When ZrSi (Pnma) is measured, a = 6.993, b = 3.784, c = 5.3 Å (powder, Debye-Scherrer XRD, on the paper's own axes) and the density is 5.56 g/cm³ (B27 orthorhombic). With r²SCAN, we obtain for alpha-ZrSi a cell length a of 7.007 Å, a lattice constant b of 3.794 Å, a c-axis length of 5.314 Å, a mass per unit volume of 5.609 g/cc, an average nearest-neighbor distance ⟨d_NN⟩ of 2.601 Å and a minimum interatomic distance of 2.463 Å.

With GGA-PBE, we obtain for Cl incorporated on the N sublattice (ClN) in trigonal Ti3CN2 (space group P-3m1) (1 out of 8) a substitutional energy of 3.6 eV.

Calculations on monoclinic SnTaSe4 (space group P2/m) with r2SCAN+rVV10 yield a D(E) averaged from about 0.4 eV below to about 0.4 eV above E_F of 0.322 states/eV per atom.

Calculations on tetragonal NiPtK4H4 (110) (space group P4/mmm) (8.5-Å-thick slab) with HSEsol yield an electron affinity of 1.9 eV.

Calculations on WSiC2 (space group P63mc) with GGA-PBE yield an elastic modulus C33 of 455.1 GPa, an elastic modulus C44 of 59.36 GPa, a Hill-averaged Poisson ratio of 0.306, a longitudinal wave speed c_L in a polycrystal of 6.494 km s⁻¹, an isotropic aggregate V_S of 3.435 km s⁻¹ and an elastic-constant Debye temperature T_D of 502.2 K.

With PBEsol+D3(BJ), we obtain for monoclinic BiIn2Au3 (010) (space group C2/m) (10.8-Å-thick slab) a calculated bandgap of 0.0 eV.

With rVV10, we obtain for a sheet of PbBr2 (space group R-3m) (2 layers) a valence band maximum below the vacuum level of 7.0 eV.

With GGA-PBE, we obtain for Si incorporated on the Al sublattice (SiAl) in orthorhombic Al2YLaO6 (space group Imm2) (1 out of 8) a cell length a of 5.357 Å, a lattice constant b of 7.457 Å, a c-axis length of 5.367 Å, an average bond length at the dopant site (6 nearest neighbors) of 1.823 Å and an atomic volume change ΔΩ/Ω_0 of -0.892 %.